Calculated properties

With SevenNet-l3i5 (machine-learned potential), we obtain for ZrW$_2$TaSi$_4$ (Pm, monoclinic) an average volume per atom of 15.3 Å^3/atom.
Calculations on ZnAl2O4 spinel (Fd-3m) (-1.6% biaxial strain in the (001) plane) with rigid-ion Morse (force field) yield an average volume per atom of 9.2 Å^3/atom. Measurements on unstrained ZnAl2O4 (Fd-3m) find a volume of 9.46 Å³/atom (diffraction).
With PET-MAD-S 1.6 (machine-learned potential), we obtain for Ta4CN (P312) an average volume per atom of 13.6 Å^3/atom.
Calculations on ZrSi (P6$_3$/mmc, hexagonal) with DFT-PBEsol yield an average volume per atom of 20.1 Å^3/atom. As measured, ZrSi (Cmcm) has a volume of 17.49 Å³/atom (diffraction).
Calculations on Co$_2$Ni$_2$GeSi$_3$ (Pm, monoclinic) (ε_[001] = +1%, uniaxial) with MACE-MPA-0 (machine-learned potential) yield an average volume per atom of 12.3 Å^3/atom.
With PW91, we obtain for AlB2-type MgB$_2$ an average volume per atom of 9.6 Å^3/atom. As measured, MgB2 (P6/mmm) has a volume of 9.68 Å³/atom (diffraction).
With TPSS, we obtain for HfTiO4 (I41md) an average volume per atom of 11.6 Å^3/atom.
With PET-OMat-S (machine-learned potential), we obtain for Al$_3$Ga$_3$N$_4$As$_2$ (P3m1, trigonal) an average volume per atom of 14.5 Å^3/atom.